| crystal | space group | case | theory | calculated VBM–CBM gap [eV] | measured |
|---|---|---|---|---|---|
| MgAl2SeS2Te | P1 | - | SOGGA11-X | 4.96 | - |
| orthorhombic Mn₄InAl | Cmmm, #65 | - | DFT-PBEsol | 0.00 | - |
| fergusonite LaNbO4 | C2/c | -1.6% uniaxial strain along [001] | r2SCAN+rVV10+SOC | 4.21 | unstrained LaNbO4 (monoclinic fergusonite, C2/c): band gap 4.35 eV (powder, UV-vis diffuse reflectance) |
| Au | - | -1.5% equibiaxial strain in (111) | r2SCAN+rVV10 | 0.00 | unstrained Au (Fm-3m): band gap 0 eV (a metal, no gap) |
| rhombohedral MgCd₂ZnO₄ | R3m, #160 | - | DFT-HSE06 | 1.55 | - |
| orthorhombic Co₂Al₂GaSi | Imma, #74 | - | DFT (LDA) | 0.00 | - |
| cubic K₃TeH | Pm3̄m, #221 | - | HSE12 | 4.15 | - |
| trigonal Sn₃TeS₂Se₃ | P3m1, #156 | - | HSE06+D3(BJ) | 0.00 | - |
| GaVO4 | Cmcm | - | DFT-HSE06 | 4.71 | - |
| 27R-SiC | R3m, #160 | -1.6% equibiaxial strain in (0001) | HSEsol | 2.79 | unstrained SiC (phase not stated): band gap 3.26 eV |
| orthorhombic Sc₂AgGa₃ | Pmm2, #25 | under an applied pressure of 12 GPa | DFT-HSE06 | 0.00 | - |
| MgTiTa | P4/nmm | - | DFT-HSE06 | 0.00 | - |
| tetragonal Nb₃IrNi₂ | P4/mmm, #123 | cell parameters taken from Nb₃IrPt₂ | DFT (LDA) | 0.00 | - |
| tetragonal Ti₂HfVGe₂ | P4̄m2, #115 | - | DFT-HSE06 | 0.00 | - |
| LN-type ZnTiO₃ | - | ε_[0001] = -1.5%, uniaxial | PBEsol+U | 3.41 | unstrained ZnTiO3 (R-3): band gap 3.1 eV |
| Ba2MgTeO6 | C2/m | on the lattice of Sr2MgTeO6 | DD-RSH-CAM | 6.21 | - |
| Ge3C4 | R3m | - | DFT-HSE06 | 0.00 | - |
| rhombohedral CuRhSe₂ | R3̄m, #166 | - | HSEsol | 0.00 | - |
| hexagonal Hf₄ZnSnO₂ | P6̄m2, #187 | - | vdW-DF3-opt2 | 0.00 | - |
| rhombohedral Zr₂BiSb | R3m, #160 | -2.25% strain along the [0001] axis, no transverse cell relaxation | DFT (LDA) | 0.00 | - |
| rhombohedral AlTe | R3m, #160 | under an applied pressure of 3 GPa | HSE06+D3(BJ) | 1.05 | - |
| hexagonal NaLiS₂ | P6̄m2, #187 | - | BEEF-vdW | 0.64 | - |
| trigonal Mg₃Zn₃S₄Te₂ | P3m1, #156 | - | DFT-HSE06 | 1.13 | - |
| RuB | Immm | - | HISS | 0.00 | - |
| CdCN2 | R-3m | -0.8% biaxial strain in the (11-20) plane | TM | 2.30 | - |
| ZrNbS3Te | P3m1 | - | DFT-HSE06 | 0.00 | - |
| TaWMo2N4 | P-3m1 | at 12 GPa | DFT-HSE06 | 0.00 | - |
| MnSnTaS6 | P3m1 | - | DFT-r2SCAN | 0.00 | - |
| Cu2AlGaS4 | I-4 | - | DFT-HSE06 | 2.61 | - |
| monoclinic CaSF | C2/m, #12 | - | DFT-r2SCAN | 2.28 | - |
| monoclinic Sn₃Ge₃S₃TeSe₂ | Cm, #8 | - | LMBJ | 0.62 | - |
| InAl5As3Sb3 | P3m1 | -1.5% biaxial strain in the (11-20) plane | DFT-HSE06 | 1.04 | - |